DFT results

Task: estimate the DFT-LDA result for Al3BN3P in P3m1.
Answer: atomic volume 10.7 Å^3/atom

Q: What does AM05 give for NbZrTa2N4 in Pmm2?
A: The atomic volume is 10.8 Å^3/atom.

Task: estimate the DFT (PBEsol) result for intermetallic ZrPd8 in I4/mmm.
Answer: atomic volume 15.0 Å^3/atom

Task: estimate the DFT-LDA result for CsCl-type PdIn (biaxial ε_∥ = +2%, (111) plane).
Answer: atomic volume 17.2 Å^3/atom

Task: estimate the vdW-DF-cx result for the lanthanum gold silicide LaAu2Si2 in I4/mmm.
Answer: atomic volume 19.2 Å^3/atom
In the lab, it shows a volume of 19.15 Å³/atom (diffraction).

Q: What does SOGGA give for intermetallic TaNbIn in I4mm?
A: The atomic volume is 18.6 Å^3/atom.

Q: What does hybrid DFT (HSE06) give for intermetallic Ti2V3 in Fmmm?
A: The atomic volume is 14.7 Å^3/atom.

Task: estimate the TM result for intermetallic NiCu3 in Cmmm.
Answer: atomic volume 11.0 Å^3/atom